Simulation summary

Ag2CuGeSe4 (I-4) / r²SCAN / density: 5.778 g/cm³ / mean distance to the nearest neighbour: 2.445 Å / lattice constant a: 5.897 Å / lattice constant c: 11.04 Å / mean distance from the Ge site to its 4 nearest neighbours: 2.394 Å
Co2Pt2CuRu2 (Pm) / GGA-PBEsol / magnetic moment: 0.44 μB/atom
LuBi (Pm-3m) / HSE / calculated band gap: 0.00 eV [experiment: LuBi (Fm-3m): band gap 0 eV (metallic, no gap)]
Sc3CuSiS7 (P63), +3.38% shear strain between [1-100] and [11-20] / HSE / calculated band gap: 2.58 eV
CrIn2Se2S2 (Imma), ferromagnetically ordered / GGA-PBEsol / volume: 22.9 Å³/atom
CdYPd5AsP (P4mm) / MACE-MPA-0 (machine-learned potential) / elastic constant C44: 35.04 GPa / Poisson's ratio (Hill average): 0.373 / longitudinal speed of sound in a polycrystal: 4.136 km/s / transverse speed of sound in a polycrystal: 1.863 km/s / elastic Debye temperature: 243.4 K
WPd2Au (R-3m) / HSE / volume: 15.7 Å³/atom
Hf4Mo3 (R-3m) / SevenNet-0 (machine-learned potential) / elastic constant C11: 201.0 GPa / elastic constant C12: 195.1 GPa / elastic constant C13: 109.4 GPa / elastic constant C33: 185.4 GPa / elastic constant C44: -2.53 GPa
ZrTiFe2Ir2Al2 (P-4m2) / r²SCAN (remark: doubtful) / electron effective mass: 0.38 m_e
BaMnWO6 (P312) / WC (remark: doubtful: it includes the strain energy of another functional's geometry) / formation energy: -2.32 eV/atom
SrTa2O6 (C2/m), +0.5% biaxial strain in the (100) plane / BEEF-vdW / calculated band gap: 4.18 eV [experiment: unstrained SrTa2O6 (orthorhombic, Pnma): band gap 4.4 eV]
shcherbinaite (V2O5), under +4.5% shear between [001] and [010] / LDA / hole mass (harmonic mean over directions): 2.482 m_e